Calculated properties

We ran r2SCAN on rhombohedral ZrHfAl₄C₅ (space group R3m) ((0001) plane strained biaxially by -3%) and found that its volume per atom is 11.3 A^3/atom.
As measured, unstrained SnPbO3 (Fd-3m) has a band gap of 2.8 eV (powder, UV-vis diffuse reflectance). When tetragonal SnPbO₃ (space group P4mm) (lattice parameters set to PbTiO₃ values) is calculated with HSEsol, the theoretical minimum direct band gap is 3.903 eV.
We ran PBEsol on WC-type NbN (strained +1.5% in shear between [0001] and [11̄00]) and found that its DOS near E_F (about ±0.2 eV) is 0.120 states/eV per atom, its ΔE vs. the undeformed cell is 1.768 meV per atom and its τ is 3.560 GPa.
When Pb4GeSn3 (space group P2) is calculated with LDA, the volume per atom is 33.5 A^3/atom.
When a 2D sheet of Ga₂STe₂ is calculated with PBE+D3 (remark: doubtful), the E_vac − E_F is 5.53 eV.
When monoclinic Al₂GaScN₄ (space group Pm) is calculated with MACE-MPA-0 (machine-learned potential), the G_H is 80.53 GPa, the Hill Young's modulus E_H is 207.0 GPa, the Poisson's ratio ν_H in the Hill approximation is 0.285, the longitudinal wave speed c_L in a polycrystal is 8.243 km s⁻¹, the transverse sound velocity v_t of the polycrystalline aggregate is 4.518 km s⁻¹ and the Θ_D (elastic) is 658.4 K.
We ran PBEsol on rhombohedral In₂Pd₃Ni₃ (space group R3m) (at 3 GPa) and found that its DOS near E_F (about ±0.2 eV) is 0.650 states/eV per atom.
We ran r2SCAN on fluorite-type SnO2 (space group Fm-3m) (remark: doubtful) and found that its average nearest-neighbour interatomic distance is 2.194 angstrom, its lattice parameter along the a axis is 5.067 angstrom and its mean distance d_avg of the 8 nearest atoms from the Sn site is 2.194 angstrom.
In the lab, Pb2SnSe3 (alloy, Fm-3m) shows a band gap of 0.1 eV (film, doped, 2 K, infrared Landau-level magneto-spectroscopy). When Pb2SnSe3 (space group Pmmm) is calculated with PBEsol, the theoretical band-gap energy is 0.00 eV.
When monoclinic SnCdO₃ (space group C2/m) is calculated with mBJ (remark: doubtful), the harmonic average of the effective mass of holes over crystal directions is 2.551 m0.
When cubic CeB₆ (space group Pm3̄m) is calculated with PET-OMat-S (machine-learned potential), the lowest ω_opt(Γ) (< 0 if imaginary) is 142.6 cm^-1.
When tetragonal Cu₂YLaSb₄ (space group P4mm) ((110) plane strained biaxially by -1.2%) is calculated with PBEsol, the volume per atom is 22.6 A^3/atom.
We ran rSCAN on rhombohedral Fe₄HgCaO₈ (space group R3m) and found that its magnetic moment is 0.71 μB per atom.
When trigonal ordered Ge₀.₆₂₅Si₀.₃₇₅ (space group P3m1) (-2.4% [112̄0] uniaxial strain) is calculated with PBEsol, the volume per atom is 21.5 A^3/atom.
When trigonal ordered PbSi₀.₅Ge₁.₅ (space group P3m1) is calculated with PET-MAD-S 1.6 (machine-learned potential) (remark: without LO-TO splitting), the highest optical phonon frequency at Γ is 313 cm^-1.
When tetragonal Ag₂BaO₂ (space group I4₁/amd) (lattice parameters set to SrAg₂O₂ values) is calculated with r2SCAN (remark: without LO-TO splitting), the highest optical phonon frequency at Γ is 586 cm^-1.
When rhombohedral Nb₂LiNaO₆ (space group R3) ((112̄0) plane strained biaxially by -0.8%) is calculated with PBE, the volume per atom is 11.7 A^3/atom.
When orthorhombic In₄Au (space group Ccce) ((010) plane strained biaxially by +2%) is calculated with WC, the DOS near E_F (about ±0.2 eV) is 0.395 states/eV per atom.
We ran PBE on hexagonal Nb₅C₆ (space group P6₃/mcm) (lattice parameters set to Nb₅N₆ values) and found that its DOS near E_F (about ±0.4 eV) is 0.389 states/eV per atom.
When cubic ScBiO₃ (space group Pm3̄m) (at 5 GPa) is calculated with PBE, the optical anisotropy Δn (n_e − n_o) is 0.000.
We ran PBE on tetragonal TaGaBa₂O₆ (space group P4/mmm) and found that its volume per atom is 13.8 A^3/atom.
When cubic Ru (space group Im3̄m) is calculated with r2SCAN, the DOS near E_F (about ±0.2 eV) is 1.848 states/eV per atom and the average electron speed at the Fermi level is 3.906 10⁵ m/s.
When cubic Co₄ZrY (space group F4̄3m) (at 15 GPa) is calculated with PBEsol, the lattice parameter along the a axis is 6.738 angstrom, the ρ is 9.030 g/cc, the average nearest-neighbour interatomic distance is 2.517 angstrom and the mean distance d_avg of the 6 nearest atoms from the Co site is 2.382 angstrom.
We ran PET-MAD-S 1.6 (machine-learned potential) on wurtzite LiCl (strained +4.5% in shear between [0001] and [112̄0]) and found that its ΔE vs. the undeformed cell is 1.048 meV per atom and its τ is 0.353 GPa.
We ran PBEsol on orthorhombic ordered Cu₃Sn₀.₅Si₀.₅ (space group Pmm2) and found that its volume per atom is 12.7 A^3/atom.
We ran PBE+D3 on rhombohedral ordered In₀.₅Ga₀.₅S (space group R3m) and found that its ΔE_f is -0.67 eV/atom.
We ran PBE on orthorhombic AuRbO₂ (space group Cmcm) (lattice parameters set to CsAuO₂ values) and found that its theoretical band-gap energy is 1.39 eV.
When 1T-NiTe2 (space group P-3m1) is calculated with PBEsol, the in-plane ρλ product is 12.55 10⁻¹⁶ Ω m² and the c-axis resistivity scaling figure of merit (ρ_0λ) is 12.58 10⁻¹⁶ Ω m².
We ran PBE on orthorhombic ordered TiGe₀.₅Si₁.₅ (space group C222) (-1.2% [001] uniaxial strain) and found that its theoretical band-gap energy is 0.00 eV.
When cubic TiSrO₃ (space group Pm3̄m) (+2% [001] uniaxial strain) is calculated with r2SCAN, the ΔE vs. the undeformed cell is 3.949 meV per atom and the uniaxial stress (tension positive) is 5.473 GPa.
We ran PBEsol on rhombohedral Fe₂Zr₂AsI (space group R3m) (remark: doubtful: it includes the strain energy of another functional's geometry) and found that its ΔE_f is -0.46 eV/atom.
When orthorhombic NbV₂TiO₈ (space group Pmmm) (-0.8% [100] uniaxial strain) is calculated with PBE, the DOS near E_F (about ±0.4 eV) is 0.485 states/eV per atom, the spin polarization near the Fermi level is 76.25 %, the largest atomic spin magnetic moment is 1.275 μB, the ΔE vs. the undeformed cell is 0.711 meV per atom and the uniaxial stress (tension positive) is -2.350 GPa.